First-principles data

## Ga5PAs2Sb2 [Imm2]
SevenNet-l3i5 (machine-learned potential) results
formation energy: -0.26 eV per atom

## Sn4Ni3 [C2/m]
DFT-r2SCAN results
formation energy: -0.17 eV per atom
observed: formation enthalpy = -168 kJ/mol

## InBSF4 [F-43m]
SevenNet-l3i5 (machine-learned potential) results
formation energy: -1.88 eV per atom

## Al2In2AsSb3 [Pmm2]
PBE+D3(BJ) results
remark: doubtful: it includes the strain energy of another functional's geometry
formation energy: -0.10 eV per atom

## ZnCdGe2O6 [R3]
DFT-PBEsol results
formation energy: -1.57 eV per atom

## Mg3HgO4 [Cm]
DFT-PBEsol results
formation energy: -2.06 eV per atom

## In4Ga3Sb7 [R3m]
PBE+D3 results
remark: doubtful: it includes the strain energy of another functional's geometry
formation energy: -0.13 eV per atom

## ZnCdMg2O4 [P4mm]
DFT-PBE results
formation energy: -1.86 eV per atom